Task: estimate the DFT-r2SCAN result for TiGa2SrO6 (R32, no. 155).
Answer: computed E_gap 2.20 eV

Task: estimate the DFT (LDA) result for α-germanium.
Answer: isotropic shear modulus μ (Hill approximation) 55.07 GPa, E_VRH 132.0 GPa, C11 127.9 GPa, C12 45.32 GPa and C44 66.76 GPa
Measurements on it find a shear modulus of 54.8 GPa, a Young's modulus of 141 GPa (orientation average), a C11 of 129.2 GPa (single crystal, 293 K, ultrasonic), a C12 of 48 GPa (cubic, single crystal, 298 K) and a C44 of 67.1 GPa (diamond structure).

Q: What does PET-MAD-S 1.6 (machine-learned potential) give for δ-AuSn (P63/mmc)?
A: The formation enthalpy is -0.12 eV atom⁻¹.
Experiment gives AuSn (P63/mmc) a formation enthalpy of -30.1 kJ/mol (NiAs type, 298 K).

Q: What does DFT-PBE give for AlNaTe2 (I4/mcm, no. 140) (biaxially strained by -1.5% in the (001) plane)?
A: The total energy per atom referenced to zero strain is 2.097 meV/atom and the ⟨σ∥⟩ (tension positive) is -0.768 GPa.

Task: estimate the DFT-PBEsol result for InGaAl2P4 (Pmm2) (remark: without LO-TO splitting).
Answer: ω_max(Γ) 431 cm^-1

Task: estimate the LDA (VWN) result for hafnium germanate (Cmmm, no. 65).
Answer: hole eff. mass (directional harmonic avg.) 1.725 m0

Q: What does DFT-PBEsol give for lithium phosphide (P6/mmm, no. 191)?
A: The hole eff. mass (directional harmonic avg.) is 0.663 m0.

Q: What does DFT-PBE give for IrNi (P4/mmm, no. 123)?
A: The density of states within about 0.4 eV of the Fermi energy is 1.411 states/eV per atom.

Task: estimate the DFT-PBE result for ordered Ge0.25Si0.75 (Cm, no. 8).
Answer: hole eff. mass (directional harmonic avg.) 0.189 m0

Task: estimate the DFT-PBEsol result for SnMgCaO4 (I4mm, no. 107).
Answer: computed E_gap 2.10 eV

Q: What does DFT-PBEsol give for ordered Sn0.75Si0.25O2 (C2, no. 5)?
A: The formation enthalpy is -1.85 eV atom⁻¹.

Q: What does PBE+D3(BJ) give for YBiO3 (Pmm2, no. 25) (keeping the BiScO3 lattice)?
A: The computed E_gap is 0.49 eV.
Experimentally, YBiO3 (defective fluorite-type cubic, Fm-3m) has a smallest direct gap of 3.6 eV (film, spectroscopic ellipsometry and optical transmission).

Task: estimate the PBE+D3(BJ) result for Ta3NbS7Se (P3m1) (-1.5% biaxial strain in the (0001) plane).
Answer: total energy per atom referenced to zero strain 6.918 meV/atom and ⟨σ∥⟩ (tension positive) -3.998 GPa

Task: estimate the DFT-PBE result for ScZn2CuSe4 (I-42m, no. 121).
Answer: computed E_gap 1.28 eV

Q: What does GW (G0W0 from LDA) give for cubic cesium lead bromide (Pm-3m, no. 221)?
A: The computed E_gap is 2.52 eV.

Q: What does DFT (LDA) give for L12 FeNi3 (biaxially strained by +2% in the (001) plane) (remark: doubtful)?
A: The Fermi velocity averaged over the Fermi surface is 2.661 10⁵ m/s.

Task: estimate the HSE06@PBE result for Ba2CaMoO6 (Fm-3m) (-1.5% biaxial strain in the (001) plane).
Answer: computed E_gap 3.86 eV

Q: What does rev-vdW-DF2 give for Mo4GaS8 (F-43m)?
A: The largest local spin magnetic moment μ_spin is 0.175 μ_B.

Q: What does DFT-PBEsol give for Al5ScN6 (C2/m, no. 12) (uniaxial [010] strain of -2%)?
A: The lattice parameter a is 5.084 angstrom, the b lattice parameter is 8.598 angstrom, the unit-cell edge length c is 5.080 angstrom, the crystal density is 4.197 g/cm³, the nearest-neighbor distance averaged over all atoms is 1.999 angstrom and the smallest first-neighbour distance of scandium is 2.120 angstrom.

Q: What does DFT-PBEsol give for Hf2YKO6 (Amm2, no. 38) (keeping the KLaHf2O6 lattice)?
A: The computed direct band gap is 4.370 eV.

Task: estimate the DFT-r2SCAN result for tungsten trioxide (Cmcm, no. 63) (uniaxial [001] strain of +2.4%).
Answer: computed direct band gap 1.505 eV
In the lab, unstrained WO3 (P21/c) shows a smallest direct gap of 3.5 eV (direct optical gap, photoelectrochemical).

Q: What does PET-OMAD-S (machine-learned potential) give for GaCo2LiO4 (C2/m, no. 12) (pressurized to 4 GPa)?
A: The mean atomic volume is 9.3 A^3/atom.

Task: estimate the LAK result for BiCd2 (P6/mmm, no. 191) (keeping the In2Bi lattice).
Answer: Fermi velocity averaged over the Fermi surface 8.270 10⁵ m/s

Task: estimate the DFT-PBEsol result for PbCl2-type strontium fluoride.
Answer: formation enthalpy -3.90 eV atom⁻¹
Measurements on SrF2 (Fm-3m) find a formation enthalpy of -290 kcal/mol.

Q: What does PET-OMat-S (machine-learned potential) give for PbNiTl2Te4 (I-42m, no. 121)?
A: The mean atomic volume is 31.3 A^3/atom.

Task: estimate the PET-OMat-S (machine-learned potential) result for ordered Na0.5Li0.5NbO3 (R3, no. 146).
Answer: mean atomic volume 12.6 A^3/atom

Task: estimate the DFT-PBE result for MnFeSb2O6 (Cm).
Answer: average nearest-neighbor distance at the 3-coordinate Sb site 2.066 angstrom

Q: What does DFT-PBE give for Fe4ZrBaP4 (C2/m, no. 12) (biaxially strained by +1.6% in the (100) plane)?
A: The maximum first-shell bond length around zirconium is 3.111 angstrom and the perpendicular strain ε⊥ along the (100) normal is -2.297 %.

Task: estimate the DFT-r2SCAN result for hcp rhenium (uniaxial [1-100] strain of +1.6%).
Answer: density of states within about 0.2 eV of the Fermi energy 0.779 states/eV per atom, total energy per atom referenced to zero strain 5.317 meV/atom and uniaxial tensile stress (negative in compression) 7.295 GPa

Task: estimate the mBJ result for ordered In0.5Ga0.25Al0.25N (R3m, no. 160).
Answer: effective mass of electrons 0.19 m0

Task: estimate the PBEsol+D3(BJ) result for Sn2SSe3 (P-3m1) (P-3m1 order with 12% unlike pairs) (remark: doubtful: it relaxed to a cell whose proportions differ from the given one's by over 8%).
Answer: formation enthalpy -0.47 eV atom⁻¹

Q: What does PBE+D3(BJ) give for Sn3S4Se2 (P-3m1) (+1.5% biaxial strain in the (0001) plane)?
A: The effective mass of electrons is 0.35 m0.